According to r²SCAN+rVV10, BaHfSbP in P4/nmm has a volume of 30.8 Å³/atom.

At the BEEF-vdW level, Ir3Si in I4/mcm shows a volume of 14.1 Å³/atom.

According to r2SCAN, orthorhombic scandium(III) molybdate has a volume of 18.2 Å³/atom.

According to r2SCAN, Ga3BAs4 in Pmn21 has a volume of 20.1 Å³/atom.

At the r2SCAN level, trigonal Bi2Cd3I12 in P-31m shows a volume of 41.8 Å³/atom.

According to r²SCAN+U, zinc-blende CoO in F-43m has a volume of 11.9 Å³/atom. When CoO (Fm-3m) is measured, the volume is 9.65 Å³/atom (diffraction).

According to r2SCAN, orthorhombic YTaC2 in Pnma has a volume of 13.9 Å³/atom.

At the r²SCAN+rVV10 level, CsSc17Hf5Se24S12 in P2/m shows a volume of 26.2 Å³/atom.

At the r²SCAN+U level, CuMn2CrO6 in C2/m shows a volume of 12.3 Å³/atom.

According to r2SCAN, Zr2O in P-3m1 has a volume of 16.1 Å³/atom.

At the PBEsol level, triclinic TlVMoO6 in P-1 shows a volume of 15.1 Å³/atom.

According to r2SCAN, MnFe3N4 in P4mm has a volume of 9.2 Å³/atom.

At the HSE06 level, monoclinic Sr3ONF in P2_1/m shows a volume of 18.3 Å³/atom.

At the r²SCAN+rVV10 level, orthorhombic Hf12HgTl2Pb4B6Bi3 in Pmm2 shows a volume of 20.6 Å³/atom.

According to r2SCAN, cubic NaLa3GeSe3 in I4_132 has a volume of 29.4 Å³/atom.

At the r2SCAN level, triclinic Al6F19 in P1 shows a volume of 11.3 Å³/atom.

According to r2SCAN, trigonal Mg3Pt8Te11 in P-3 has a volume of 27.9 Å³/atom.

According to r²SCAN+rVV10, orthorhombic TlBr2Cl in Pnna has a volume of 29.9 Å³/atom.

According to r²SCAN+rVV10, tetragonal K2Ag8MnAl5F28 in P4/m has a volume of 12.6 Å³/atom.

According to r2SCAN, cubic FeNi3Si8 in Pm-3m has a volume of 12.8 Å³/atom.

According to r2SCAN, rhombohedral ScTi2W4C7 in R-3m has a volume of 10.4 Å³/atom.

According to r²SCAN+U, tetragonal AlTi3O8 in P-4m2 has a volume of 11.2 Å³/atom.

At the r2SCAN level, MoB in I41/amd shows a volume of 10.3 Å³/atom. In the lab, it shows a volume of 10.23 Å³/atom (diffraction).

At the r2SCAN level, trigonal NiPd2 in P-3m1 shows a volume of 13.8 Å³/atom.